{"formula": "Al3MnY3SiGe", "sg": "P-6", "case": "without spin polarization", "xc": "HSE06 hybrid DFT", "DOS within ~0.4 eV of EF [states/eV per atom]": 0.559}
{"formula": "quartz (SiO2)", "sg": "P3221", "xc": "rev-vdW-DF2", "V/N [Å3/atom]": 12.4, "measured": "volume 12.56 Å³/atom (diffraction)"}
{"formula": "AlIn5Sb3As3", "sg": "P3m1", "xc": "MACE-MPA-0 (machine-learned potential)", "heat of formation [eV per atom]": -0.17}
{"formula": "Cu2HgSnSe2S2", "sg": "Fmm2", "case": "+1.6% biaxial strain in the (001) plane", "xc": "SevenNet-0 (machine-learned potential)", "V/N [Å3/atom]": 23.9}
{"formula": "Cd3MgSSe3", "sg": "P3m1", "case": "-3% isotropic strain within the (0001) plane", "xc": "r²SCAN+rVV10", "effective mass of electrons [m_e]": 0.14}
{"formula": "intermetallic NiPt", "sg": "Amm2", "case": "+0.5% uniaxial strain parallel to [001]", "xc": "r2SCAN meta-GGA", "V/N [Å3/atom]": 13.3}
{"formula": "lead cadmium sulfide Pb3Cd2S5", "sg": "I4/mmm", "case": "+1.5% isotropic strain within the (100) plane", "xc": "PET-OMat-S (machine-learned potential)", "strain-induced change in total energy [meV per atom]": 3.320, "average in-plane stress (tensile positive) [GPa]": 1.421}
{"formula": "intermetallic NiPtPdCu", "sg": "F-43m", "xc": "AM05", "remark": "doubtful: it includes the strain energy of another functional's geometry", "heat of formation [eV per atom]": -0.03}
{"formula": "C10H14N4NiO10", "sg": "P-1", "case": "at 6 GPa", "xc": "PBEsol+SOC", "largest local spin magnetic moment μ_spin [Bohr magnetons]": 1.542, "maximum absolute site-resolved orbital moment m_orb [Bohr magnetons]": 0.115}
{"formula": "intermetallic Sc8Ru2ZnHg", "sg": "I4/mmm", "xc": "PET-OMat-S (machine-learned potential)", "single-crystal elastic constant C44 [GPa]": 41.10, "Poisson's ratio (Voigt–Reuss–Hill average)": 0.305, "aggregate compressional wave velocity VP [km/s]": 4.524, "transverse sound velocity vt of the polycrystalline aggregate [km/s]": 2.396, "elastic-constant Debye temperature TD [K]": 289.3}
{"formula": "cooperite (PtS)", "case": "-0.75% isotropic strain within the (001) plane", "xc": "r2SCAN meta-GGA", "remark": "doubtful", "hole effective mass (harmonic mean over directions) [m_e]": 0.419}
{"formula": "Au2In2Sb", "sg": "P-3m1", "xc": "vdW-DF3-opt1", "remark": "doubtful", "DOS within ~0.2 eV of EF [states/eV per atom]": 0.388}
{"formula": "lead sulfide PbS", "sg": "P63mc", "case": "-1% isotropic strain within the (0001) plane", "xc": "HSE06 hybrid DFT", "calculated minimum direct band gap [eV]": 0.864, "measured": "unstrained PbS (rocksalt, Fm-3m): smallest direct gap 0.41 eV (300 K)"}
{"formula": "intermetallic V6MoFe", "sg": "P4/mmm", "xc": "r2SCAN meta-GGA", "V/N [Å3/atom]": 13.0}
{"formula": "BaZrO3", "sg": "I4/mcm", "xc": "r2SCAN meta-GGA", "remark": "doubtful", "hole effective mass (harmonic mean over directions) [m_e]": 1.327}
{"formula": "HfSi6C7", "sg": "Imm2", "xc": "GFN1-xTB (tight binding)", "V/N [Å3/atom]": 11.9}
{"formula": "intermetallic LaNiRhSn2", "sg": "P4/nmm", "case": "-4.5% biaxial strain in (001), no Poisson relaxation", "xc": "r2SCAN meta-GGA", "remark": "doubtful", "DOS within ~0.2 eV of EF [states/eV per atom]": 0.419}
{"formula": "lithium calcium hydride LiCaH3", "sg": "Pm-3m", "xc": "GGA-PBEsol", "remark": "doubtful", "calculated minimum direct band gap [eV]": 2.211}
{"formula": "WMoV4Ti2Ge4", "sg": "Cm", "xc": "MACE-MPA-0 (machine-learned potential)", "remark": "without LO-TO splitting", "highest optical phonon frequency at Γ [cm⁻¹]": 225}
{"formula": "MgZn4O5", "sg": "Immm", "case": "-1% biaxial strain in the (001) plane", "xc": "HSE06 hybrid DFT", "calculated Eg [eV]": 3.11, "measured": "Mg0.2Zn0.8O (wurtzite, P63mc): band gap 3.58 eV (film, 300 K, UV-Vis transmittance and reflectance)"}
{"formula": "intermetallic CoGa2Al6", "sg": "P-62m", "xc": "MACE-MPA-0 (machine-learned potential)", "lowest zone-centre optic mode frequency (negative when imaginary) [cm⁻¹]": 97.20}
{"formula": "intermetallic AgAl7", "sg": "Fm-3m", "xc": "r2SCAN meta-GGA", "DOS within ~0.2 eV of EF [states/eV per atom]": 0.276}
{"formula": "Ga4In3N6As", "sg": "Cm", "xc": "GFN1-xTB (tight binding)", "V/N [Å3/atom]": 15.7}
{"formula": "Hg2Cd2Se3S", "sg": "Pm", "xc": "HSE06 hybrid DFT", "V/N [Å3/atom]": 28.4}